First-principles data

With PET-MAD-S 1.6 (machine-learned potential), we obtain for BaCaBi in P4/nmm, No. 129 (keeping the BaCaSb lattice) a modulus of rigidity (Hill average) of 18.94 GPa, a VRH-averaged elastic modulus E of 47.45 GPa, an elastic stiffness c11 of 50.22 GPa, an elastic stiffness c12 of 20.85 GPa, an elastic stiffness c13 of 19.55 GPa and an elastic stiffness c33 of 69.83 GPa. With DFT-PBEsol, we obtain for Cd₃NbAu₄ in P4/mmm, No. 123 a lowest zone-center optical phonon frequency (negative if imaginary) of 33.26 cm⁻¹. Calculations on Pd₆AuCu₂Sn₃ in Pmmm, No. 47 (biaxially strained by -2.25% in the (010) plane, cell otherwise fixed) with hybrid DFT (HSE06) yield a calculated band gap of 0.00 eV. With HSE06+D3, we obtain for C₁₄H₁₄Cl₂N₂OHg in P1̄, No. 2 a calculated band gap of 2.90 eV. With SevenNet-l3i5 (machine-learned potential), we obtain for CoNi₄ in R3̄m, No. 166 (-1.2% uniaxial deformation along [0001]) a strain-induced change in total energy of 1.707 meV atom⁻¹ and a uniaxial normal stress (compression negative) of -4.240 GPa. Calculations on W₂TiVO₈ in Cmmm, No. 65 with DFT (r2SCAN) (remark: not the ground state) yield a lattice constant a of 6.587 Å, a lattice parameter b of 6.803 Å, a c-axis length of 5.735 Å, a theoretical density of 7.682 g/cm^3 and an average nearest-neighbor distance of 1.951 Å. Calculations on SrCa₃MgIn₃ in R3̄m, No. 166 (R3̄m configuration, 25% heteroatomic pairs) with hybrid DFT (HSE06) yield a density of electronic states g(E) within roughly 0.4 eV on either side of the Fermi level of 0.425 states/eV per atom. Calculations on Sr₂AuAsO₆ in C2/m, No. 12 (biaxially strained by +1.5% in the (010) plane, cell otherwise fixed) with DFT (r2SCAN) yield a hole effective mass (harmonic mean over directions) of 3.128 m_0 and a mean in-plane normal stress in the tension-positive convention of 4.126 GPa. With DFT-PBEsol, we obtain for CoPt6Ni5 in Immm a net magnetization of 0.64 μB/atom. Calculations on Au₅Bi in P2/m, No. 10 with BEEF-vdW yield a density of electronic states g(E) within roughly 0.2 eV on either side of the Fermi level of 0.339 states/eV per atom. With PET-OMat-S (machine-learned potential), we obtain for NaAlTe₂ in I4̄2d, No. 122 (remark: doubtful: it relaxed to a cell whose proportions differ from the given one's by over 8%) a ΔEf of -0.69 eV per atom. Calculations on ZrSiSe in P4/nmm with AM05 yield a calculated band gap of 0.00 eV. With DFT-PBEsol, we obtain for UCo₂Si₂ in Fmmm, No. 69 a net magnetization of 0.00 μB/atom. Calculations on SnSeHBr in R3m, No. 160 with vdW-DF2 yield a ΔEf of 0.11 eV per atom. Calculations on Fe3CoPt2 in P2/m (-2.4% biaxial strain in the (010) plane) with DFT-PBEsol yield an atomic volume of 12.3 Å³ per atom. Calculations on Pb₂STe in P4/mmm, No. 123 with DFT (r2SCAN) yield a modulus of rigidity (Hill average) of 27.98 GPa, a VRH-averaged elastic modulus E of 70.26 GPa, an elastic stiffness c11 of 84.70 GPa, an elastic stiffness c12 of 48.43 GPa and an elastic stiffness c13 of 10.42 GPa. With PBEsol+D3(BJ), we obtain for C₁₀H₁₂N₂ in P2₁/c, No. 14 (under 0.5 GPa pressure) a conduction-band effective mass of 1.43 m_0. Calculations on CrIr₃ in Pm3̄m, No. 221 (under +1.5% shear between [110] and [001]) with PBEsol+DMFT yield a largest lasting magnetic moment of any d shell in the paramagnetic regime of 0.976 μB, a highest instantaneous on-site magnetic moment of the d electrons of 2.245 μB and a quasiparticle mass renormalisation of 1.686. With DFT-PBEsol, we obtain for Ca₂Pd₄AgSb₃ in P4̄m2, No. 115 an atomic volume of 21.3 Å³ per atom. Calculations on ZrCoNiCu in Pmmm, No. 47 (keeping the TiCoNiCu lattice) with DFT (r2SCAN) yield a net magnetization of 0.00 μB/atom. Calculations on BaSnO₃ (barium tin oxide) in R3̄, No. 148 (under 20 GPa pressure) with mBEEF yield an atomic volume of 13.9 Å³ per atom. Measurements on BaSnO3 (Pm-3m) at ambient pressure find a volume of 13.87 Å³/atom (diffraction). With B3PW91, we obtain for kesterite CZGSe a calculated band gap of 1.42 eV. Measurements on it find a band gap of 1.38 eV (powder, diffuse reflectance). Calculations on Fr₂NiH₄ in I4/mmm, No. 139 with hybrid DFT (HSE06) yield a conduction-band effective mass of 0.53 m_0. With DFT-PBEsol, we obtain for Gd₂Cu₂In in P4/mbm, No. 127 (remark: doubtful) a spin polarization ratio near the Fermi energy of -2.91 %. Calculations on YLu2Au3 in P4/mmm with DFT-PBEsol yield a ΔEf of -0.87 eV per atom. With DFT (r2SCAN), we obtain for Ti₃Ru₅ in P4/mmm, No. 123 a density of electronic states g(E) within roughly 0.2 eV on either side of the Fermi level of 0.771 states/eV per atom, a modulus of rigidity (Hill average) of 111.5 GPa, a VRH-averaged elastic modulus E of 289.8 GPa, an elastic stiffness c11 of 419.8 GPa, an elastic stiffness c12 of 154.2 GPa and an elastic stiffness c13 of 156.6 GPa. With PET-OMat-S (machine-learned potential), we obtain for ZrNiGa in P6₃/mmc, No. 194 an atomic volume of 16.0 Å³ per atom. Calculations on Co₄Sn in R3̄m, No. 166 with TM yield a net magnetization of 1.31 μB/atom. With hybrid DFT (HSE06), we obtain for Sc₂Al₃SiGe in P1̄, No. 2 (P1̄ configuration, 0% heteroatomic pairs) (remark: doubtful: it includes the strain energy of another functional's geometry) a ΔE vs. Cm order of -1.075 meV atom⁻¹. Calculations on MoAg in Pm-3m with EAM (force field) (remark: without LO-TO splitting) yield a highest optical phonon frequency at Γ of 194 cm⁻¹. With rev-vdW-DF2, we obtain for moschelite (mercury(I) iodide) (under 0.5 GPa pressure) a calculated direct band gap of 1.608 eV. Calculations on C₈O₄Se₂ in Pnnm, No. 58 with DFT-PBEsol yield a hole effective mass (harmonic mean over directions) of 0.980 m_0.